{"formula": "TaP (tantalum phosphide)", "sg": "I4_1md, No. 109", "case": "(1 0 0) face, slab thickness = 8.3 Å", "xc": "hybrid DFT (HSE06)", "calculated band gap [eV]": 0.0, "experiment": "bulk TaP (I41md): band gap = 0 eV (metallic, no gap)"}
{"formula": "LaAgSe2O8", "sg": "P-3m1", "xc": "ωB97X", "calculated band gap [eV]": 8.9}
{"formula": "Be1 Mg4 S4 Se2 Zn1", "sg": "Amm2, No. 38", "xc": "DD-r²SCANH", "calculated band gap [eV]": 2.6}
{"formula": "Hf5CuZn4", "sg": "P4/mmm", "case": "(101) surface, 9.5 Å film", "xc": "DFT (LDA)", "calculated band gap [eV]": 0.0}
{"formula": "Cd1 Se3 Zn2", "sg": "P2_1/m, No. 11", "case": "isolated sheet, 2-layer", "xc": "DFT (LDA)", "calculated band gap [eV]": 1.6}
{"formula": "Ag6 Au7", "sg": "R-3m, No. 166", "case": "(10-11) face, slab thickness = 9.3 Å", "xc": "vdW-DF-C09", "calculated band gap [eV]": 0.0}
{"formula": "Ba2CdB2O6", "case": "(100) film, about 8 Å thick, with Pb for the outermost Ba", "xc": "DFT-PBEsol", "calculated band gap [eV]": 2.6}
{"formula": "Ga2 In1 S2 Se1", "sg": "Cm, No. 8", "xc": "M06-SX", "calculated band gap [eV]": 2.2}
{"formula": "Mg3Si2", "sg": "P43212", "case": "(100) surface, 5.2 Å film", "xc": "hybrid DFT (HSE06)", "calculated band gap [eV]": 0.0}
{"formula": "Y5InSe4", "sg": "I4/m", "case": "(110) surface, 12.9 Å film", "xc": "hybrid DFT (HSE06)", "calculated band gap [eV]": 0.0}
{"formula": "P4 W1", "sg": "C2/c, No. 15", "xc": "rMS-RPBEl", "calculated band gap [eV]": 0.0}
{"formula": "PdNi3B2", "sg": "Fmm2", "case": "(110) surface, 3.7 Å film", "xc": "hybrid DFT (HSE06)", "calculated band gap [eV]": 0.0}
{"formula": "Sc5Ag4Si", "sg": "P4/mmm", "xc": "hybrid DFT (HSE06)", "calculated band gap [eV]": 0.0}
{"formula": "CaCl2", "case": "(101) film, about 14 Å thick, with I for the outermost Cl", "xc": "hybrid DFT (HSE06)", "calculated band gap [eV]": 4.9}
{"formula": "tetragonal Rh2CoSb", "case": "(1 0 0) face, slab thickness = 7.9 Å", "xc": "PBEsol+DMFT", "calculated band gap [eV]": 0.0}
{"formula": "Nb1 W1", "sg": "P4/nmm, No. 129", "case": "(0 0 1) face, slab thickness = 12.9 Å", "xc": "DFT (LDA)", "calculated band gap [eV]": 0.0}